With evGW0@r²SCAN, we obtain for orthorhombic S$_{2}$TeZn$_{3}$ (Imm2) a calculated width of the largest electronic gap close to E$_{F}$ of 2.414 eV and a calculated energy gap between occupied and unoccupied states of 2.414 eV.
Calculations on a silver substitutional on gold in orthorhombic Au$_{2}$KRbS$_{2}$ (Amm2) (25% Ag doping) with HSE yield a calculated width of the largest electronic gap close to E$_{F}$ of 2.933 eV and a calculated energy gap between occupied and unoccupied states of 2.933 eV.
With DD-PBE0, we obtain for monoclinic O$_{8}$Ta$_{2}$Zn$_{3}$ (C2/c) a calculated width of the largest electronic gap close to E$_{F}$ of 6.090 eV and a calculated energy gap between occupied and unoccupied states of 6.090 eV. In the lab, it shows a band gap of 4.5 eV (powder, UV-Vis diffuse reflectance).
With HSE, we obtain for rhombohedral GeTe a calculated width of the largest electronic gap close to E$_{F}$ of 0.772 eV and a calculated energy gap between occupied and unoccupied states of 0.772 eV. Experimentally, GeTe (R3m) has an optical gap of 0.8 eV (crystalline, approximate absorption edge, probably Burstein-shifted above the true gap).
Calculations on a neutral Si-on-Al antisite in Al2Si2O7 (P21/c) (44-atom cell) with HSE yield a calculated width of the largest electronic gap close to E$_{F}$ of 3.184 eV, a calculated energy gap between occupied and unoccupied states of 2.405 eV, a net spin magnetisation per cell of 1 Bohr magnetons and a largest on-site spin moment of 0.365 Bohr magnetons.
With HISS, we obtain for monoclinic S$_{3}$Ti (P2$_{1}$/m) a calculated width of the largest electronic gap close to E$_{F}$ of 1.515 eV and a calculated energy gap between occupied and unoccupied states of 1.515 eV. When it is measured, the band gap is 1.07 eV (optical absorption).
Calculations on a phosphorus substitutional on selenium in orthorhombic S$_{2}$Sc$_{2}$Se (Immm) (sublattice concentration 1/7) with HSE yield a calculated width of the largest electronic gap close to E$_{F}$ of 1.305 eV, a calculated energy gap between occupied and unoccupied states of 1.305 eV, a net spin magnetisation per cell of 1 Bohr magnetons and a largest on-site spin moment of 0.564 Bohr magnetons.
With GW (G₀W₀@r²SCAN), we obtain for O substituting for Cl (site 1 of 3) in CsCaMnCl6 (C2) (1 in 18) (remark: doubtful) a calculated width of the largest electronic gap close to E$_{F}$ of 2.881 eV.
Calculations on hexagonal CCaCsFO$_{3}$ (P$\bar{6}$2m) with r²SCANh yield a calculated width of the largest electronic gap close to E$_{F}$ of 6.070 eV and a calculated energy gap between occupied and unoccupied states of 6.070 eV.
With HSE, we obtain for a neutral gold vacancy in monoclinic AuNaSe$_{2}$ (P2$_{1}$/c) (32-atom supercell) a calculated width of the largest electronic gap close to E$_{F}$ of 0.592 eV, a calculated energy gap between occupied and unoccupied states of 0.389 eV, a net spin magnetisation per cell of 1 Bohr magnetons and a largest on-site spin moment of 0.250 Bohr magnetons.
With LDA, we obtain for Y2PbTe4 (P-1) a calculated width of the largest electronic gap close to E$_{F}$ of 0.539 eV and a calculated energy gap between occupied and unoccupied states of 0.539 eV.
Calculations on O$_{2}$Ti-II with HSE yield a calculated width of the largest electronic gap close to E$_{F}$ of 4.195 eV and a calculated energy gap between occupied and unoccupied states of 4.195 eV. In experiments on O2Ti (Pbcn), the band gap is 3.18 eV (powder, nanostructure, valence-loss EELS and UV-VIS diffuse reflectance).
Calculations on a silicon substitutional on bismuth in a sheet of BiFSe$_{2}$Sr (sublattice concentration 1/4) with LDA (remark: doubtful) yield a calculated width of the largest electronic gap close to E$_{F}$ of 0.384 eV.
With HSE, we obtain for a chlorine substitutional on oxygen (site 9 of 9) in monoclinic Ba$_{2}$O$_{9}$V$_{3}$ (P2$_{1}$) (sublattice concentration 1/18) (remark: doubtful) a calculated width of the largest electronic gap close to E$_{F}$ of 2.776 eV.
With HSE, we obtain for a neutral S vacancy in MgB2S4 (I4/m) (56-atom cell) a calculated width of the largest electronic gap close to E$_{F}$ of 2.898 eV and a calculated energy gap between occupied and unoccupied states of 2.898 eV.
Calculations on a silicon substitutional on boron in trigonal AlBN$_{2}$ (P3m1) (sublattice concentration 1/9) with r²SCAN yield a calculated width of the largest electronic gap close to E$_{F}$ of 2.646 eV and a calculated energy gap between occupied and unoccupied states of 1.177 eV.